DFT results

rock-salt MgS (space group Fm-3m) by PBEsol+D3(BJ)-ATM (remark: without LO-TO splitting) → ω_max(Γ) 264 cm^-1; vs measured: highest zone-centre phonon 240 cm⁻¹ (infrared spectroscopy)
ScNbH2 (space group Pmmm), +1.2% biaxial strain in the (100) plane by PET-MAD-S 1.6 (machine-learned potential) (remark: without LO-TO splitting) → ω_max(Γ) 1486 cm^-1
Ba3NbTi2O9 (space group P4/mmm, #123) by SevenNet-0 (machine-learned potential) (remark: without LO-TO splitting) → ω_max(Γ) 482 cm^-1
MnFeCo3Ni3 (space group R-3m) by SevenNet-0 (machine-learned potential) (remark: without LO-TO splitting) → ω_max(Γ) 256 cm^-1
SiGe (space group Pmm2, #25), (001) biaxial strain, ε = -1.5% by LDA (remark: without LO-TO splitting) → ω_max(Γ) 482 cm^-1; vs measured: Si0.5Ge0.5 (diamond-type random alloy, Fd-3m): highest zone-centre phonon 490 cm⁻¹ (film, 300 K, Raman scattering)
InGaPSb (space group P3m1, #156), biaxially strained by +2.4% in the (0001) plane, cell otherwise fixed by PBEsol (remark: without LO-TO splitting) → ω_max(Γ) 314 cm^-1
cubic barium titanate (space group Pm-3m, #221), (001) biaxial strain, ε = -1.5% by PBEsol (remark: without LO-TO splitting) → ω_max(Γ) 487 cm^-1; vs measured: unstrained BaTiO3 (P4mm): highest zone-centre phonon 515 cm⁻¹ (single crystal, Raman)
AuPdGa2 (space group Fm-3m, #225) by PBE (remark: without LO-TO splitting) → ω_max(Γ) 136 cm^-1
ScInS2Te (space group Imm2) by PBE (remark: without LO-TO splitting) → ω_max(Γ) 351 cm^-1
Ga2Al2PAs3 (space group P-4m2, #115), biaxially strained by +1% in the (001) plane, cell otherwise fixed by PBEsol (remark: without LO-TO splitting) → ω_max(Γ) 408 cm^-1
β-tin nitride by PBEsol (remark: without LO-TO splitting) → ω_max(Γ) 763 cm^-1
cubic perovskite YAlO3 (space group Pm-3m) by optB88-vdW (remark: without LO-TO splitting) → ω_max(Γ) 781 cm^-1
beta-Mg3As2 (space group P-3m1) by PBE+D3 (remark: without LO-TO splitting) → ω_max(Γ) 289 cm^-1
zinc-blende indium antimonide (space group F-43m, #216), +1% strain applied along the [111] axis by PET-MAD-S 1.6 (machine-learned potential) (remark: without LO-TO splitting) → ω_max(Γ) 175 cm^-1; vs measured: unstrained InSb (zinc blende, F-43m): highest zone-centre phonon 180 cm⁻¹ (Raman spectroscopy)
R8 silicon (space group R-3, #148), +1% strain applied along the [0001] axis by PET-OMAD-S (machine-learned potential) (remark: without LO-TO splitting) → ω_max(Γ) 483 cm^-1; vs measured: unstrained Si (diamond cubic, Fd-3m): highest zone-centre phonon 520 cm⁻¹ (single crystal, micro-Raman)
SnGeSi4 (space group P3m1, #156), +1.5% strain applied along the [1-100] axis by MACE-MPA-0 (machine-learned potential) (remark: without LO-TO splitting) → ω_max(Γ) 394 cm^-1
La2GeBr2 (space group R-3m) by rev-vdW-DF2 (remark: without LO-TO splitting) → ω_max(Γ) 183 cm^-1
Cs4RhCuC4 (space group P-3m1, #164) by PET-OMat-S (machine-learned potential) (remark: without LO-TO splitting) → ω_max(Γ) 1748 cm^-1
AlGaP2 (space group R3m, #160) by PBE (remark: without LO-TO splitting) → ω_max(Γ) 426 cm^-1
In3P2As (space group P3m1, #156), (0001) biaxial strain, ε = +1.5% by PET-OMat-S+D3(BJ) (machine-learned potential) (remark: without LO-TO splitting) → ω_max(Γ) 315 cm^-1
GeS, sheet by optB88-vdW (remark: doubtful: it relaxed to a cell whose proportions differ from the given one's by over 8%; without LO-TO splitting) → ω_max(Γ) 325 cm^-1
marcasite FeS2 (space group Pnnm), +1% biaxial strain in the (001) plane by LDA (remark: without LO-TO splitting) → ω_max(Γ) 481 cm^-1; vs measured: unstrained FeS2 (Pnnm): highest zone-centre phonon 455 cm⁻¹ (Raman scattering)
alpha′-Ag3In (space group Pm-3m) by revPBE+D3(BJ) (remark: without LO-TO splitting) → ω_max(Γ) 177 cm^-1
Pb3SnTi2O9 (space group P4/mmm) by PBEsol (remark: without LO-TO splitting) → ω_max(Γ) 771 cm^-1
VTaC2 (space group P4/mmm, #123) by PW91 (remark: without LO-TO splitting) → ω_max(Γ) 676 cm^-1
Cu2AuAl (space group F-43m, #216) by PBEsol (remark: without LO-TO splitting) → ω_max(Γ) 261 cm^-1
Ga4TeSe2S (space group P3m1, #156), biaxially strained by -4.5% in the (0001) plane, cell otherwise fixed by PET-MAD-S 1.6+D3(BJ) (machine-learned potential) (remark: without LO-TO splitting) → ω_max(Γ) 355 cm^-1
TiFe (space group Pm-3m) by PBEsol (remark: without LO-TO splitting) → ω_max(Γ) 253 cm^-1
YSc2Al3N6 (space group Cm, #8) by PET-OMat-S+D3(BJ) (machine-learned potential) (remark: without LO-TO splitting) → ω_max(Γ) 751 cm^-1
diamond (carbon), biaxially strained by +1% in the (111) plane, cell otherwise fixed by PBE (remark: without LO-TO splitting) → ω_max(Γ) 1289 cm^-1; vs measured: unstrained C (diamond, Fd-3m): highest zone-centre phonon 1332 cm⁻¹ (single crystal, Raman)
Mg3ZnO4 (space group R-3m, #166), -1% strain applied along the [11-20] axis by MACE-MPA-0 (machine-learned potential) (remark: without LO-TO splitting) → ω_max(Γ) 583 cm^-1
WSiC2 (space group Pm, #6) by PET-OMAD-S (machine-learned potential) (remark: without LO-TO splitting) → ω_max(Γ) 874 cm^-1